Calculated properties

When ordered MoS0.25Se1.75 (Pm) (-1.5% (001) biaxial strain) is calculated with rev-vdW-DF2, the hole eff. mass (directional harmonic avg.) is 1.124 m0, the E(ε) − E(0) is 6.658 meV/atom and the half-trace of the in-plane stress tensor (compression negative) is -3.469 GPa.
We ran PBE+D3(BJ) on HfSnS2Se2 (P3m1) and found that its computed min. direct gap is 1.224 eV.
We ran r2SCAN meta-GGA on tetragonal WSi2 (remark: without LO-TO splitting) and found that its highest optical phonon frequency at Γ is 456 cm^-1. Measurements on WSi2 (I4/mmm) find a highest zone-centre phonon of 450 cm⁻¹ (film, Raman scattering).
When K2VSbO6 (Fm-3m) (under an applied pressure of 9 GPa) is calculated with DFT (PBE), the softest optical mode frequency at q = 0 (negative if unstable) is 147.7 cm^-1 and the extraordinary minus ordinary refractive index is 0.000.